According to MACE-MPA-0 (machine-learned potential), NbPdAg [I4mm] (remark: without LO-TO splitting) has an ω_max(Γ) of 193 cm-1.
According to r2SCAN meta-GGA, Th₂FeSnN₂As₂ [P-4m2, No. 115] has a DOS near E_F (about ±0.2 eV) of 0.199 states/eV per atom, a degree of spin polarisation around E_F of -48.12 % and a largest on-site spin moment of 2.892 μB.
At the DFT-LDA level, MgLaAgSi₂ [I-4m2, No. 119] shows a calculated band gap E_g of 0.0 eV.
According to ωB97X, C₂H₈BrN [C2/m, No. 12] has a calculated direct gap E_g,dir of 10.92 eV.
At the TPSS level, In₄Al₂N₅P [P3m1, No. 156] shows a DOS near E_F (about ±0.4 eV) of 0.083 states/eV per atom.
At the EAM (force field) level, Co4Pt5Cu [P4/mmm] (+2% biaxial strain in the (001) plane) shows a mean atomic volume of 13 A^3/atom.
According to PBE+U, La₃FeO₆ [Cmc2₁, No. 36] has an a of 9.448 Å, a lattice parameter b of 11.89 Å and a lattice parameter c of 5.734 Å.
At the DFT (PBEsol) level, Mo2WCo5Ni4 [Pmm2] (at 6 GPa) shows a DOS near E_F (about ±0.4 eV) of 1.098 states/eV per atom.
At the PBEsol+DMFT level, Ni₁₂AlAgCu₂ [P-1, No. 2] (-1.5% biaxial strain parallel to (010)) shows a long-time d-shell moment in the paramagnet (maximum over sites) of 0.297 μB, a max. instantaneous d moment of 1.018 μB and a quasiparticle mass enhancement factor m*/m_b of 2.094.
At the DFT (PBEsol) level, SrGaAlS₄ [P4/nbm, No. 125] shows a calculated band gap E_g of 2.5 eV.
At the r2SCAN meta-GGA level, MnB4 [Pnnm] (remark: doubtful: two programs disagree under PBEsol) shows an extinction coefficient at 589 nm of 1.437.
According to r2SCAN meta-GGA, IrAl₂ [Fm-3m, No. 225] (uniaxially strained by -1% along [111]) has a mean atomic volume of 17 A^3/atom.
According to HSE03, TiZnPb₂ [P4/mmm, No. 123] has a wavenumber of the lowest-lying optical phonon at the Brillouin zone centre (negative if imaginary) of -33.94 cm-1.
According to MACE-MPA-0 (machine-learned potential), Y₃GaO [Pm-3m, No. 221] has a Hill shear modulus of 44.43 GPa, a Young's modulus (Voigt–Reuss–Hill average) of 112.5 GPa, a C11 of 150.2 GPa, a C12 of 45.30 GPa, a C44 of 39.76 GPa and a Voigt-Reuss-Hill Poisson ratio ν_VRH of 0.266.
At the r2SCAN-L level, BaNiF₆ [R-3m, No. 166] (+3% biaxial strain parallel to (0001)) shows a calculated band gap E_g of 1.7 eV.
At the DD-RSH-CAM level, C6H2F4O2 [P21/c] shows a calculated direct gap E_g,dir of 6.631 eV.
At the PET-OMat-S (machine-learned potential) level, Co₇Sn [Fm-3m, No. 225] shows a Hill shear modulus of 73.24 GPa, a Young's modulus (Voigt–Reuss–Hill average) of 190.5 GPa, a C11 of 214.8 GPa, a C12 of 131.5 GPa, a C44 of 106.9 GPa and a Voigt-Reuss-Hill Poisson ratio ν_VRH of 0.301.
According to MACE-MPA-0+D3(BJ) (machine-learned potential), SrCuInS₃ [Cmcm, No. 63] (remark: without LO-TO splitting) has an ω_max(Γ) of 284 cm-1.
At the DFT (PBEsol) level, WCoFe₆ [Fmmm, No. 69] (remark: doubtful) shows a ρ of 11.15 g/cm³, a mean nearest-neighbour distance of 2.379 Å, an a of 4.933 Å, a lattice parameter b of 7.002 Å, a lattice parameter c of 9.969 Å and a mean Fe-site bond distance (CN = 12) of 2.472 Å.
At the DFT (PBEsol) level, Ca₂CdTe₃ [Immm, No. 71] shows a harmonic average of the effective mass of holes over crystal directions of 0.313 m0, a Hill shear modulus of 22.11 GPa, a Young's modulus (Voigt–Reuss–Hill average) of 56.89 GPa, a Voigt-Reuss-Hill Poisson ratio ν_VRH of 0.286 and an aggregate compressional wave velocity V_P of 3.734 km s⁻¹.
According to SCAN+rVV10, Na2BaSrB2O6 [C2/m] (C2/m order with 60% unlike pairs) (remark: doubtful: it includes the strain energy of another functional's geometry) has an energy relative to the Cm ordering of -2.564 meV per atom.
According to mBEEF, LiScPdGe [P-43m, No. 215] (remark: doubtful: it includes the strain energy of another functional's geometry) has a ΔE_f of -0.6 eV per atom.
At the PET-OMat-S (machine-learned potential) level, Nb₂TaVSn₄Sb₄ [I4mm, No. 107] (remark: without LO-TO splitting) shows an ω_max(Γ) of 248 cm-1.
According to PET-OMat-S (machine-learned potential), CrHf₂Pd [Fm-3m, No. 225] has a wavenumber of the lowest-lying optical phonon at the Brillouin zone centre (negative if imaginary) of 135.8 cm-1.
According to HSE06 hybrid DFT, θ-Al₂O₃ (applied [100]–[010] shear of +2.25%) (remark: doubtful: the differences between the cells may be largely numerical noise or rounding) has an average electron effective mass of 0.38 m0.
At the DFT (PBEsol) level, Ba₂MnMoO₆ [Fm-3m, No. 225] (P = 10 GPa) (remark: doubtful) shows a mean atomic volume of 12 A^3/atom. In experiments on Ba2MnMoO6 (Fm-3m) at ambient pressure, the volume is 13.62 Å³/atom (diffraction).
According to DFT (PBEsol), MnFe₂Al [P4/mmm, No. 123] (constrained to the MnFe₂Ga lattice) has a calculated band gap E_g of 0.0 eV.
According to r2SCAN+D4, C₂N₂Te [Cmce, No. 64] has a harmonic average of the effective mass of holes over crystal directions of 1.194 m0.
According to HSE06@PBE, Hg3Bi2S2Cl8 [C2/m] (+1.6% biaxial strain in the (100) plane, other dimensions held) has a calculated direct gap E_g,dir of 3.992 eV. Experimentally, unstrained Hg3Bi2S2Cl8 (C2/m) has a band gap of 3.26 eV (optical measurement).
According to DFT-LDA, W₂MoTe₆ [C2/m, No. 12] (remark: doubtful: it includes the strain energy of another functional's geometry) has a ΔE_f of 0.0 eV per atom.
At the DFT (PBEsol) level, TiNbGe₂Si₂ [C2, No. 5] shows a calculated band gap E_g of 0.0 eV.
At the HSE06 hybrid DFT level, BaAg2Ge2 [I4/mmm] (+2.4% uniaxial strain along [100]) shows a calculated band gap E_g of 0.0 eV.